Simulation summary

compound	symmetry	case	functional	remark	calculated smallest valence-to-conduction band gap at the same k-point [eV]	measured
InGaAl2O6	Cm	+3% biaxial strain in the (010) plane, other dimensions held	DFT (PBEsol)	-	2.468	-
MoCrO5S	Pm	-1% biaxial strain in the (001) plane	HSEsol	-	2.201	-
In6Se7	P2_1/m	-	r2SCANh	doubtful	0.666	smallest direct gap 0.81 eV (20 K, microthermoreflectance)
Mo3Se4Te4W	Imm2	under biaxial strain of +2.25% in the (010) plane	HSE06 hybrid DFT	-	1.273	-
Cu3NbSe4	P-43m	on the lattice of Cu3NbS4	HSE06 hybrid DFT	-	2.552	unstrained Cu3NbSe4 (P-43m): smallest direct gap 2.45 eV (powder, optical absorption)
Al3AsPSb	P3m1	-	GW (G₀W₀@PBE)	-	1.309	-
GaO3Sc	C2/m	under biaxial strain of -1.2% in the (010) plane	DFT (PBE)	-	3.326	-
Ge3O6S	Cmcm	-	PBE0@PBE	-	4.714	-
hexagonal lanthana	-	+1% strain applied along the [0001] axis	GW (G₀W₀@PBEsol)	-	5.598	La2O3 (C-form, Ia-3): optical gap 5.6 eV (film, onset of strong absorption, UV absorption edge)
NbO4Sb	P2_1/c	P21/c before relaxation	DFT-LDA	-	2.158	NbO4Sb (Pna21): band gap 3.1 eV (powder, diffuse reflectance)
AlGa3InP5	R3m	-	DFT (PBEsol)	-	1.175	-
CaMg2Bi2	P-3m1	-4.5% uniaxial strain along [11-20]	B3LYP	-	1.693	-
GeHf3O8	P2/m	at p = 3 GPa	PBE0@PBE	-	5.011	-
SrTiO3 (STO)	P4mm	-	revPBE+U	-	2.827	SrTiO3 (cubic perovskite, Pm-3m): smallest direct gap 3.77 eV (single crystal, 300 K, spectroscopic ellipsometry)
AlBN2	Cm	-	r2SCAN meta-GGA	-	4.126	-
SiGeO4	I-4m2	-	DFT (PBE)	-	3.776	-
HfSe2 (hafnium diselenide)	P2_1/c	under biaxial strain of -1% in the (100) plane	DFT (PBE)	-	0.918	unstrained HfSe2 (1T, P-3m1): smallest direct gap 2.02 eV (reflectivity)
CaInP2Rb	P-4m2	-	DFT (PBE)	-	0.833	-
In2Ga3AlAs6	P3m1	+1% biaxial strain in the (0001) plane, other dimensions held	PBE0	-	1.383	-
perite (BiClO2Pb)	-	-3% (100) biaxial strain, out-of-plane dimension fixed	DFT (PBEsol)	-	1.876	BiClO2Pb (Cmcm): optical gap 2.45 eV (at an unstated temperature, by diffuse reflectance, on a powder)
Ga2O4Sn	Ama2	-	PBE0@PBE	-	4.836	-
ordered CdS0.6Se0.4	R3m	under biaxial strain of +3% in the (0001) plane	HSEsol	-	1.551	-
HgZnTe2	P3m1	on the lattice of CdZnTe2	PBE0	-	1.296	-
BaCaO6Sn2	P4/mmm	under biaxial strain of -1.6% in the (001) plane	DFT-LDA	-	2.663	-